First-principles data

## AlB2-type ScB2 (P6/mmm), -1.6% biaxial strain in the (10-10) plane
r2SCAN results
atomic volume: 10 A^3/atom
lab value: unstrained ScB2 (P6/mmm): volume 10.08 Å³/atom (diffraction)

## rhombohedral B2AsSb (No. 160), at 2 GPa
HSE06@PBE results
calculated minimum vertical band gap: 2.237 eV